First-principles data

CO6Si2 (space group C2, #5) (at a pressure of 5 GPa) was studied in MACE-MPA-0 (machine-learned potential), where its atomic volume equals 10.2 A^3/atom.

BaN2Si (space group Cmce, #64) (+1% strain applied along the [010] axis) was studied in PET-OMAD-S (machine-learned potential), where its atomic volume equals 15.1 A^3/atom. Experiment gives unstrained BaN2Si (Cmce) a volume of 15.09 Å³/atom (150 K, diffraction).

NbN (space group Fm-3m) was studied in GGA-PBE, where its atomic volume equals 10.8 A^3/atom. Experimentally, it has a volume of 10.47 Å³/atom (diffraction).

face-centered tetragonal In was studied in SCAN, where its atomic volume equals 25.9 A^3/atom. In experiments on In (I4/mmm), the volume is 26.02 Å³/atom (diffraction).

Within LDA, Sb2Te3 (space group R-3m, #166) is found to have an atomic volume of 31.4 A^3/atom. Measurements on it find a volume of 31.97 Å³/atom (302 K, diffraction).

L12 Pd3Pt (space group Pm-3m, #221) was studied in GGA-PBE, where its atomic volume equals 15.3 A^3/atom.

Within GGA-PBE, GaIn2O6Sc (space group R3, #146) (under biaxial strain of -1% in the (0001) plane) is found to have an atomic volume of 12.0 A^3/atom.

Within PET-OMat-S (machine-learned potential), ordered In0.5Al0.5P (space group P3m1, #156) is found to have an atomic volume of 23.5 A^3/atom.